Calculated properties

monoclinic ordered Mg0.5Cd0.25Zn0.25Se (Pm), -1% uniaxial strain parallel to [100] | r2SCAN+D3(BJ) | theoretical E_gap: 2.25 eV
cristobalite-like BPO4 | DFT (PBE) | theoretical E_gap: 7.26 eV
monoclinic GeSi2O6 (C2), +2.4% uniaxial strain parallel to [001] | GW (G₀W₀@PBE) | theoretical E_gap: 7.81 eV
cubic NaLaTi2O6 (Fm-3m) | HSE06 hybrid DFT | theoretical E_gap: 3.22 eV
tetragonal Sr2HfSnO6 (P4/mmm), at 6 gigapascals | PBE0@PBE | theoretical E_gap: 6.56 eV
alpha-CuGaO2 | r2SCAN meta-GGA | theoretical E_gap: 1.30 eV [lab value: band gap = 2.55 eV (powder, optical absorption)]
rhombohedral ordered In0.2Al0.8Sb (R3m), at 3 gigapascals | PBE0 | theoretical E_gap: 2.13 eV
orthorhombic Pb3SeO6 (Cmcm) | r2SCAN+rVV10 | theoretical E_gap: 2.43 eV
monoclinic ordered SnS0.25Se0.75 (Cc) | r2SCAN+rVV10 | theoretical E_gap: 0.00 eV [lab value: SnS0.25Se0.75 (alloy, Pnma): band gap = 0.94 eV (300 K)]
TiGaO3 (R3c) | DFT (PBE) | theoretical E_gap: 0.00 eV
TiPtS3Se, 2D sheet | HSE03 | theoretical E_gap: 1.34 eV
orthorhombic Cd2ZnS3 (Imm2) | DFT (PBE) | theoretical E_gap: 1.23 eV